DFT results

- Mo2S3Se (space group P-3m1, trigonal): PBE+D3(BJ) lattice constant a 3.179 angstrom, unit-cell edge length c 24.47 angstrom
- ReMoW2S8, atomically thin sheet: GGA-PBEsol lattice constant a 6.244 angstrom, b-axis length 10.90 angstrom, separation of the outermost nuclei along the surface normal 3.285 angstrom
- Co3NiSi8 (space group Pmmm, orthorhombic), Ga substituting for Si (next to 4 Co), 1 in 16: GGA-PBE lattice constant a 3.812 angstrom, b-axis length 5.397 angstrom, unit-cell edge length c 7.617 angstrom, ⟨d⟩ from the doped site to its 4 NNs 2.412 angstrom, change in cell volume per atom 1.191 %
- CaSnPb2 (space group P4/mmm), Sr substituting for Ca, 12.5% Sr: r²SCAN lattice constant a 4.873 angstrom, unit-cell edge length c 4.885 angstrom, ⟨d⟩ from the doped site to its 12 NNs 3.499 angstrom, change in cell volume per atom 0.538 %
- CuHg3S4 (space group Pmm2, orthorhombic), Ga substituting for Hg (site 2 of 2), 8.33% Ga: GGA-PBEsol lattice constant a 3.957 angstrom, b-axis length 8.025 angstrom, unit-cell edge length c 5.693 angstrom, ⟨d⟩ from the doped site to its 4 NNs 2.313 angstrom, change in cell volume per atom -1.145 %
- Pd2GeSi (space group Pmn2_1, orthorhombic): GGA-PBE lattice constant a 3.463 angstrom, b-axis length 5.823 angstrom, unit-cell edge length c 6.273 angstrom, calculated density 8.232 g/cm³, average nearest-neighbor distance ⟨d_NN⟩ 2.496 angstrom, minimum distance between any two atoms 2.451 angstrom
- Al2AsSb (space group R3m), under +1.5% of biaxial strain in the (0001) plane ({111} on the underlying cubic axes): DFT-LDA lattice constant a 4.225 angstrom, unit-cell edge length c 20.27 angstrom
- ScAlO3 (space group R32, rhombohedral), In substituting for Al, 1 in 8: GGA-PBE lattice constant a 5.152 angstrom, unit-cell edge length c 13.84 angstrom, ⟨d⟩ from the doped site to its 6 NNs 2.179 angstrom, change in cell volume per atom 2.601 %
- SnSi5C3Ge3 (space group P3m1), P substituting for Ge (site 3 of 3), 1 in 9: GGA-PBE lattice constant a 3.586 angstrom, unit-cell edge length c 17.93 angstrom, ⟨d⟩ from the doped site to its 4 NNs 2.280 angstrom, change in cell volume per atom -1.376 %
- CaTlScN2 (space group R3m, rhombohedral): GGA-PBEsol lattice constant a 3.399 angstrom, unit-cell edge length c 23.29 angstrom, calculated density 6.784 g/cm³, average nearest-neighbor distance ⟨d_NN⟩ 2.255 angstrom, minimum distance between any two atoms 2.119 angstrom
- BiTe (space group P-3m1, trigonal), Sn substituting for Bi (site 3 of 3), 1 in 18: PBE+D3(BJ) lattice constant a 4.403 angstrom, unit-cell edge length c 23.85 angstrom, ⟨d⟩ from the doped site to its 3 NNs 2.992 angstrom, change in cell volume per atom -0.461 %
- W4S5Se3 (space group P3m1, trigonal), Nb substituting for W (site 4 of 4), 1 in 12: PBE+D3(BJ) lattice constant a 3.212 angstrom, unit-cell edge length c 24.60 angstrom, ⟨d⟩ from the doped site to its 6 NNs 2.497 angstrom, change in cell volume per atom 0.295 %
- 8H-SiC (space group P63mc): GGA-PBE lattice constant a 3.100 angstrom, unit-cell edge length c 20.27 angstrom; vs lab value: a = 3.078, c = 20.108 Å (8H)
- Rb2O6IBr (space group R3m, rhombohedral): GGA-PBEsol lattice constant a 6.248 angstrom, unit-cell edge length c 15.97 angstrom
- monoclinic NaN3: GGA-PBEsol lattice constant a 6.245 angstrom, b-axis length 3.666 angstrom, unit-cell edge length c 5.353 angstrom, calculated density 1.860 g/cm³, average nearest-neighbor distance ⟨d_NN⟩ 1.507 angstrom, angle β between the conventional lattice vectors a and c 108.7 degrees; vs lab value: a = 6.211, b = 3.658, c = 5.323 Å (on the paper's own axes); NaN3 (R-3m): density 1.85 g/cm³ (298 K)
- L12 MgAg3 (space group Pm-3m, cubic): r²SCAN lattice constant a 4.119 angstrom, calculated density 8.267 g/cm³, average nearest-neighbor distance ⟨d_NN⟩ 2.913 angstrom, minimum distance between any two atoms 2.913 angstrom; vs lab value: a = 4.109 Å (diffraction)
- W3S4Se2 (space group Cm, monoclinic): PBE+D3(BJ) lattice constant a 5.536 angstrom, b-axis length 9.588 angstrom, unit-cell edge length c 6.434 angstrom, calculated density 8.499 g/cm³, average nearest-neighbor distance ⟨d_NN⟩ 2.434 angstrom, angle β between the conventional lattice vectors a and c 106.6 degrees
- TiMoN2 (space group P-6, hexagonal), Nb substituting for Mo (site 1 of 3), 16.7% Nb: r²SCAN lattice constant a 5.085 angstrom, unit-cell edge length c 5.685 angstrom, ⟨d⟩ from the doped site to its 6 NNs 2.151 angstrom, change in cell volume per atom 0.669 %
- GaBi (space group P4/nmm, tetragonal): GGA-PBE lattice constant a 4.657 angstrom, unit-cell edge length c 5.085 angstrom
- Ti2ZrCN2 (space group I4mm, tetragonal), B substituting for N (next to 2 Ti and 4 Zr), 1 in 10: r²SCAN lattice constant a 3.134 angstrom, unit-cell edge length c 13.30 angstrom, ⟨d⟩ from the doped site to its 6 NNs 2.250 angstrom, change in cell volume per atom 1.359 %
- AgAl3 (space group C2/m, monoclinic), In substituting for Ag, 1 in 9: GGA-PBEsol lattice constant a 5.034 angstrom, b-axis length 2.897 angstrom, unit-cell edge length c 9.209 angstrom, ⟨d⟩ from the doped site to its 12 NNs 2.909 angstrom, change in cell volume per atom 1.425 %
- CoNiSi4 (space group R-3m, rhombohedral), Al substituting for Si (next to 4 Ni), 4.17% Al: GGA-PBE lattice constant a 3.806 angstrom, unit-cell edge length c 37.51 angstrom, ⟨d⟩ from the doped site to its 4 NNs 2.388 angstrom, change in cell volume per atom 0.466 %
- tetragonal scheelite BiVO4 (space group I4_1/a, tetragonal), Cl substituting for O, 12.5% Cl: r²SCAN lattice constant a 5.429 angstrom, unit-cell edge length c 12.10 angstrom
- Li3Ag5 (space group P3m1, trigonal), Zn substituting for Ag (site 4 of 5), 20% Zn: GGA-PBE lattice constant a 2.924 angstrom, unit-cell edge length c 18.50 angstrom, ⟨d⟩ from the doped site to its 12 NNs 2.858 angstrom, change in cell volume per atom -1.739 %
- B20 CoGe (space group P2_13, cubic), Cu substituting for Co, 6.25% Cu: GGA-PBE lattice constant a 4.649 angstrom, ⟨d⟩ from the doped site to its 13 NNs 2.675 angstrom, change in cell volume per atom 0.887 %
- HfSnSe4 (space group P-3m1, trigonal): PBE+D3(BJ) lattice constant a 3.773 angstrom, unit-cell edge length c 12.18 angstrom
- TiNb2MoSi8 (space group C222): r²SCAN lattice constant a 8.353 angstrom, b-axis length 8.604 angstrom, unit-cell edge length c 4.728 angstrom
- Cs2ClBr (space group P4/mmm, tetragonal): r²SCAN lattice constant a 5.992 angstrom, unit-cell edge length c 4.240 angstrom
- Cu2InAlO4 (space group R-3m, rhombohedral), Cd substituting for In, 1 in 4: GGA-PBE lattice constant a 3.108 angstrom, unit-cell edge length c 35.08 angstrom, ⟨d⟩ from the doped site to its 6 NNs 2.239 angstrom, change in cell volume per atom 0.070 %
- K2PdC2 (space group P-3m1, trigonal): DFT-LDA lattice constant a 4.959 angstrom, unit-cell edge length c 5.187 angstrom; vs lab value: a = 5.076 Å (4 K, neutron powder diffraction)
- VS2, atomically thin sheet: GGA-PBEsol lattice constant a 3.127 angstrom, separation of the outermost nuclei along the surface normal 2.952 angstrom
- Hf3TaC4 (space group P4/mmm): GGA-PBEsol lattice constant a 3.225 angstrom, unit-cell edge length c 9.121 angstrom, calculated density 13.38 g/cm³, average nearest-neighbor distance ⟨d_NN⟩ 2.256 angstrom, average distance d_avg from Ta to the 6 nearest atoms 2.262 angstrom